Calculations on gray arsenic (R-3m) (at 2 GPa, starting from the R-3m structure) with PBE+D3(BJ) yield a D_calc of 6.165 g cm⁻³, a mean nearest-neighbour (NN) spacing of 2.528 Å and a minimum nearest-neighbour distance for As of 2.528 Å. Measurements on As (gray arsenic (α), R-3m) at ambient pressure find a density of 5.73 g/cm³. Calculations on indium oxide (P-42_1c) with DFT-PBEsol yield an E_form of -1.5 eV/atom. Experiment gives In2O3 (Ia-3) a formation enthalpy of -930.9 kJ/mol (298 K). Calculations on B2 cobalt aluminide (under 6 GPa) with DFT-PBEsol yield an average DOS within approximately ±0.2 eV of the Fermi level of 0.380 states/eV per atom, a mean Fermi velocity ⟨v_F⟩ of 3.067 10⁵ m/s and a temperature of fusion (T_fus) of 2479 K. As measured, CoAl (Pm-3m) at ambient pressure has a melting point of 1946 K (differential thermal analysis). With PBE+U, we obtain for K2NiFeF7 (Imma) a net spin moment of 0.3 μB per atom.